Simulation summary

copper selenophosphate (Cu3PSe4) (Pmn21, No. 31) | DFT-HSE06 | theoretical smallest valence-to-conduction band separation at the same k-point 1.26 eV | calculated density 5.36 g/cm^3; vs measured: band gap 1.4 eV (powder, 295 K, diffuse reflectance)
Ca3GeO (Pnma) | DFT-HSE06 | theoretical smallest valence-to-conduction band separation at the same k-point 0.68 eV | calculated density 3.30 g/cm^3 | decomposition energy ΔE_d (compound minus competing phases) -14 meV atom⁻¹; vs measured: Ca3GeO (Imma): band gap 0.8 eV (powder, diffuse reflectance)
cadmium chloride (CdCl2) (R-3m, No. 166) | HSE06+D3 | theoretical smallest valence-to-conduction band separation at the same k-point 5.12 eV | calculated density 4.16 g/cm^3; vs measured: band gap 6.4 eV (single crystal, near-normal-incidence reflectance), density 4.05 g/cm³ (298 K)
BaSr3N2Cl2 (R3m) | DFT-HSE06 | theoretical smallest valence-to-conduction band separation at the same k-point 2.37 eV
CaCdB8O14 (Pm) | DFT-HSE06 | theoretical smallest valence-to-conduction band separation at the same k-point 5.66 eV
Cs2TlRhF6 (cesium thallium rhodium fluoride) (Fm-3m, No. 225) | DFT-HSE06 | theoretical smallest valence-to-conduction band separation at the same k-point 4.36 eV
Ba-Sn compound Ba2Sn (Pnma, No. 62) | DFT-HSE06 | theoretical smallest valence-to-conduction band separation at the same k-point 0.37 eV
CsScHf2O6 (Imm2) | DFT-HSE06 | theoretical smallest valence-to-conduction band separation at the same k-point 6.23 eV
CaTaO2N (Pmc21) | DFT-r2SCAN | theoretical smallest valence-to-conduction band separation at the same k-point 2.06 eV; vs measured: CaTaO2N (alloy, Pnma): band gap 2.44 eV
Ba2ScHO3 (P4/nmm, No. 129) | DFT-HSE06 | theoretical smallest valence-to-conduction band separation at the same k-point 5.05 eV
melilite-type Na2LiBe2F7 | DFT-HSE06 | theoretical smallest valence-to-conduction band separation at the same k-point 9.73 eV
Ba2Nb2O7 (barium niobium oxide) (Ima2, No. 46) | DFT-PBEsol | theoretical smallest valence-to-conduction band separation at the same k-point 2.82 eV
Zn4O(BO3)2 (P1, No. 1) | DFT-r2SCAN | theoretical smallest valence-to-conduction band separation at the same k-point 3.10 eV
In2TeSe2 (P3m1) | DFT-r2SCAN | theoretical smallest valence-to-conduction band separation at the same k-point 1.34 eV
BaUO2F4 (I-4, No. 82) | DFT-HSE06 | theoretical smallest valence-to-conduction band separation at the same k-point 4.97 eV
tin telluride (SnTe) (R3m, No. 160) | DFT-HSE06 | theoretical smallest valence-to-conduction band separation at the same k-point 0.34 eV; vs measured: SnTe (NaCl type, Fm-3m): band gap 0.18 eV (300 K)
DyYO2Te (P21/c, No. 14) | DFT-r2SCAN (remark: 4f levels left out) | theoretical smallest valence-to-conduction band separation at the same k-point 2.34 eV
cesium lead fluoride (CsPbF3) (R3c, No. 161) | DFT-HSE06 | theoretical smallest valence-to-conduction band separation at the same k-point 4.79 eV | theoretical E_g^SOC 3.76 eV
KSnAs (potassium tin arsenide) (Pmn21, No. 31) | DFT-r2SCAN | theoretical smallest valence-to-conduction band separation at the same k-point 0.55 eV
MgHg2TeO6 (R-3, No. 148) | DFT-HSE06 | theoretical smallest valence-to-conduction band separation at the same k-point 2.07 eV
KAs4O6Br (P6/mmm) | DFT-HSE06 | theoretical smallest valence-to-conduction band separation at the same k-point 4.46 eV
Ba3CaBr8 (P-43m) | r2SCAN+rVV10 | theoretical smallest valence-to-conduction band separation at the same k-point 4.83 eV
TlNi2S3 (thallium nickel sulfide) (P-3m1, No. 164) | DFT-HSE06 | theoretical smallest valence-to-conduction band separation at the same k-point 0.83 eV
Sr3Ga2As4 (C2/c) | DFT-HSE06 | theoretical smallest valence-to-conduction band separation at the same k-point 1.46 eV
AlSnO(BO3) (Pnma, No. 62) | DFT-HSE06 | theoretical smallest valence-to-conduction band separation at the same k-point 3.66 eV; vs measured: band gap 3.69 eV (powder, UV/Vis diffuse reflectance)
Tl2HgBr4 (thallium mercury bromide) (P4/mmm, No. 123) | DFT-HSE06 | theoretical smallest valence-to-conduction band separation at the same k-point 3.07 eV
InGeTe3 (R-3) | DFT-HSE06 | theoretical smallest valence-to-conduction band separation at the same k-point 1.23 eV
Li2CrO3 (C2/m) | DFT-HSE06 | theoretical smallest valence-to-conduction band separation at the same k-point 2.60 eV | calculated density 3.79 g/cm^3
α-lithium gallate | DFT-HSE06 | theoretical smallest valence-to-conduction band separation at the same k-point 6.13 eV; vs measured: LiGaO2 (Pna21): band gap 5.6 eV (powder, optical band gap)
Mg5CdTe2O12 (P1, No. 1) | PBE0 | theoretical smallest valence-to-conduction band separation at the same k-point 5.29 eV | calculated density 4.94 g/cm^3
TlScSe2 (thallium scandium selenide) (R-3m, No. 166) | DFT-HSE06 | theoretical smallest valence-to-conduction band separation at the same k-point 1.94 eV | theoretical E_g^SOC 0.88 eV
K-Ag compound KAg (Fm-3m, No. 225) | DFT-HSE06 | theoretical smallest valence-to-conduction band separation at the same k-point 1.60 eV | calculated density 2.74 g/cm^3 | decomposition energy ΔE_d (compound minus competing phases) 178 meV atom⁻¹